Q: What does PET-OMAD-S (machine-learned potential) give for Zr2CuZn6 (P-3m1)?
A: The lowest zone-center optical phonon frequency (negative if imaginary) is 89.23 cm⁻¹.

Task: estimate the r2SCAN result for La₂CoAlO₆(112̄0) (R3̄) (10.7 Å film).
Answer: E_vac − E_CBM 4.36 eV

Task: estimate the MACE-MPA-0 (machine-learned potential) result for Mg₂Al₃B₁₀ (P6/mmm).
Answer: single-crystal elastic constant C44 47.19 GPa and Hill-averaged Poisson ratio 0.313

Q: What does mBEEF give for TiNb₂Ga₂(100) (P4/mbm) (13.6 Å film) (remark: doubtful: it includes the strain energy of another functional's geometry)?
A: The surface energy γ is 2.56 J m⁻².

Q: What does r²SCAN+D3(BJ) give for arsenic (P3̄m1)?
A: The a is 3.582 Å, the cell parameter along the c axis is 4.509 Å, the mass per unit volume is 4.966 g/cm³, the average distance from each atom to its closest neighbor is 2.477 Å and the average interlayer spacing is 4.509 Å.
Measurements on As (P-3m1) find a = 3.61 Å (film, 1 layer, low-energy electron diffraction). Measurements on As (gray arsenic (α), R-3m) find a density of 5.73 g/cm³.

Q: What does WC give for Li₄BaAs₂(101̄1) (R3̄m) (11.4 Å film)?
A: The E_vac − E_CBM is 1.97 eV.

Task: estimate the r2SCAN result for neutral interstitial Ir in Sr₂IrCu₃Ga₄ (P4̄m2) (30-atom cell, from the pure elements).
Answer: formation energy 0.73 eV

Task: estimate the PET-OMAD-S (machine-learned potential) result for a neutral vacant Ge site (site 9 of 11) in ordered Sn₀.₀₆₂₅Ge₀.₉₃₇₅ (Amm2) (32-atom cell, Sn-rich).
Answer: formation energy 2.16 eV

Q: What does BLYP give for a P dopant on a N site in Zr₂N₂Se (P6₃/mmc) (1 in 16) (remark: doubtful: it includes the strain energy of another functional's geometry)?
A: The energy of substitution is 3.81 eV.

Task: estimate the r2SCAN result for V₂PtNi₈(100) (C2/m) (12.4 Å film) (remark: doubtful: it includes the strain energy of another functional's geometry).
Answer: surface energy γ 3.03 J m⁻²

Q: What does BLYP give for Ca substituting for Mg in Mg2NiCu3 (R-3m) (1 in 8) (remark: doubtful: it includes the strain energy of another functional's geometry)?
A: The energy of substitution is -0.09 eV.

Task: estimate the v2-sregTM result for CaMg₂Ir(100) (Cmcm) (10.6 Å film) (remark: doubtful).
Answer: N(E) within ~0.2 eV of E_F 0.508 states/eV per atom

Task: estimate the HSE06 result for La₂GaAl₂Si₃ (Pm).
Answer: V/N 20.7 A^3/atom

Q: What does WC give for CrFe₅Ni₆(100) (C2/m) (6.1 Å film) (remark: doubtful)?
A: The magnetic moment is 1.12 μB per atom.

Task: estimate the r2SCAN result for PtPb₂ (I4/mcm).
Answer: a 7.020 Å and cell parameter along the c axis 5.807 Å

Q: What does PET-MAD-S 1.6 (machine-learned potential) give for a Hf dopant on an Y site in YSc₂ (P3̄m1) (1 in 9)?
A: The energy of substitution is 0.22 eV.

Task: estimate the r2SCAN result for a neutral Ti-on-vanadium antisite (site 3 of 3) in TiV₃O₆ (R3m) (30-atom cell) (remark: doubtful).
Answer: average outward displacement of the defect's nearest neighbors 0.025 Å and greatest distance moved by any host atom 0.296 Å

Task: estimate the PBEsol result for CoPt₈ (I4/mmm).
Answer: formation energy per atom -0.03 eV/atom

Q: What does r2SCAN give for a neutral Si-on-Sn antisite in SnSi5 (Cmc21) (36-atom cell)?
A: The average outward displacement of the defect's nearest neighbors is -0.170 Å and the greatest distance moved by any host atom is 0.219 Å.

Task: estimate the optB86b-vdW result for La substituting for Ba in BaRh3Ge2 (P6/mmm) (1 in 6).
Answer: N(E) within ~0.4 eV of E_F 0.356 states/eV per atom

Q: What does r2SCAN give for a film, in (100) orientation, of Pd₄Au₄Ag (about 8 Å thick (on the ordered crystal's own axes), with Li for the outermost Au)?
A: The WF is 3.60 eV.

Q: What does LDA give for ordered Ba₀.₅Sr₀.₅RuTeO₆ (C2) (remark: doubtful: it includes the strain energy of another functional's geometry)?
A: The formation energy referenced to the P312 phases of SrRuTeO₆ and BaRuTeO₆ is 6.980 meV per atom.

Task: estimate the WC result for Fe2Co3 (R-3m).
Answer: magnetic moment 2.05 μB per atom

Q: What does HSE06 give for a Ta dopant on a Ti site in ZrTi₂Te₆ (P3̄1m) (1 in 6) (remark: doubtful: it includes the strain energy of another functional's geometry)?
A: The energy of substitution is 1.32 eV.